Simulation summary

As measured, CoSi2 (Fm-3m) has a = 5.37 Å (CaF2 type) and a density of 4.95 g/cm³ (cubic). According to PBE, CaF2-type CoSi2 has a lattice constant a of 5.357 Å, a density of 4.972 g/cm³ and a mean distance to the nearest neighbour of 2.320 Å. At the PBEsol level, CGe (space group Cm) shows a formation energy of 0.8 eV/atom. According to PBE+U, FeO9P3Rb (space group R3) has a largest spin moment on one atom of 3.770 μB. At the LDA level, Au5Co3 (space group P4mm) shows a net magnetic moment of 0.6 μB/atom. At the PBE level, a free-standing 2D crystal of Ga4In2S3Se3 (uniaxial strain of +6% parallel to the shortest primitive vector, no Poisson relaxation) (remark: doubtful) shows an electron affinity of 4.5 eV. At the PET-OMat-S (machine-learned potential) level, In3P2Sb (space group Imm2) shows a volume of 29 Å³/atom. At the PBEsol level, a free-standing 2D crystal of MoS4W shows a lowest optical phonon at the zone centre (negative if imaginary) of 145.1 cm⁻¹. At the r2SCAN level, Pb2SSe (space group P4/nmm) (ε_biax = +0.75% in the (001) plane) shows a lattice constant a of 4.331 Å, a lattice constant c of 12.16 Å, a density of 7.654 g/cm³, a mean distance to the nearest neighbour of 2.994 Å, a shortest distance from S to its first shell of neighbours of 2.955 Å and a longest distance from S to its first shell of neighbours of 3.062 Å. According to rev-vdW-DF2, NbSe2Te2W (space group P-6m2) has a lattice constant a of 3.493 Å, a lattice constant c of 13.32 Å, a density of 8.140 g/cm³ and a mean distance to the nearest neighbour of 2.674 Å. According to PBEsol, LiGaO2 (space group P41212) has a shear modulus (Hill average) of 39.63 GPa, a Young's modulus (Hill average) of 103.4 GPa, an elastic constant C11 of 119.5 GPa, an elastic constant C12 of 67.78 GPa and an elastic constant C13 of 68.21 GPa. At the CHGNet 0.3.0 (machine-learned potential) level, Bi2FeO6Ru (space group R3) shows a lowest optical phonon at the zone centre (negative if imaginary) of 66.78 cm⁻¹. According to SCAN, CrN2Ta (space group P3m1) has a density of states within about 0.2 eV of the Fermi level of 0.382 states/eV per atom, a mean Fermi velocity of 3.987 10⁵ m/s, a spin polarisation near the Fermi level of 3.78 % and a largest spin moment on one atom of 2.141 μB. According to PBEsol, PbHgSSe (space group Pmm2) (at 4.5 GPa) has a lattice constant a of 4.054 Å, a lattice constant b of 5.577 Å, a lattice constant c of 4.054 Å, a density of 9.398 g/cm³, a mean distance to the nearest neighbour of 2.789 Å and a shortest distance from Pb to its first shell of neighbours of 2.789 Å. Measurements on NaNiO2 (C2/m) find a volume of 9.98 Å³/atom (diffraction). According to PBEsol, NaNiO2 (space group Cmcm) (ISPIN = 1) has a volume of 10 Å³/atom. At the LDA level, AlB3N4 (space group Imm2) (pressure: 3 GPa) shows a theoretical smallest direct gap of 2.530 eV. According to HSEsol, a free-standing 2D crystal of C (remark: doubtful) has a work function of 4.4 eV. At the PBEsol level, HfN2Nb (space group P4/mmm) shows a lattice constant a of 3.137 Å, a lattice constant c of 4.444 Å, a density of 11.37 g/cm³ and a mean distance to the nearest neighbour of 2.218 Å. According to SevenNet-l3i5 (machine-learned potential), Ca2O6TaZr (space group P4/mmm) (pressure: 2.5 GPa) has a volume of 13 Å³/atom. At the SevenNet-0 (machine-learned potential) level, Cu2Mn2AsSb (space group P21/m) (-1.5% uniaxial strain along [100]) shows an energy relative to the unstrained cell of 0.509 meV/atom and a uniaxial stress, positive in tension of -0.671 GPa. At the PBEsol level, HfMnSi2 (space group Pmn21) shows a theoretical band gap of 0.0 eV. According to PBE, SiSn7 (space group Cm) has a formation energy of 0.1 eV/atom. At the LDA level, TiHfCN (space group R3m) (+1% uniaxial strain along [11-20]) shows a density of states within about 0.2 eV of the Fermi level of 0.315 states/eV per atom and a mean Fermi velocity of 6.369 10⁵ m/s. According to PBEsol, Li5O5Ta (space group C2/m) has a mean distance from the Ta site to its 6 nearest neighbours of 1.987 Å. At the RPBE+SOC level, a sheet of HfTe2 shows a theoretical band gap of 0.0 eV. According to LAK, InN2Sc (space group P4/mmm) (uniaxial strain ε = +0.5% along [110]) has a mean electron effective mass of 0.14 m_e. Experimentally, O2Si (Fd-3m) has a volume of 15.04 Å³/atom (diffraction). According to MACE-MPA-0 (machine-learned potential), ideal beta-cristobalite O2Si has a volume of 17 Å³/atom. According to r2SCAN, Cd2YNbO6 (space group Cc) (on the lattice of Mg2YNbO6) (remark: doubtful) has a hole mass (harmonic mean over directions) of 2.933 m_e. According to PBE, C2Ir5Sc2V (space group P4/mbm) has a net magnetic moment of 0.0 μB/atom. According to CHGNet 0.3.0 (machine-learned potential), Al2InN4Sc (space group P3m1) (ε_biax = -2% in the (10-10) plane) has an energy relative to the unstrained cell of 6.358 meV/atom and a mean in-plane stress, positive in tension of -3.890 GPa. According to MACE-MPA-0 (machine-learned potential), L12 Al3Lu (constrained to the LuGa3 lattice) has a shear modulus (Hill average) of 59.14 GPa, a Young's modulus (Hill average) of 140.7 GPa, an elastic constant C11 of 139.2 GPa, an elastic constant C12 of 43.83 GPa, an elastic constant C44 of 68.31 GPa and a Poisson's ratio (Hill average) of 0.190. At the PBE level, CuNiSi4 (space group P4/mmm) (pressure: 6 GPa) shows a volume of 14 Å³/atom. At the PBE level, BaPbZr2O6 (space group Pm) (remark: doubtful: it includes the strain energy of another functional's geometry) shows a formation energy of -2.9 eV/atom.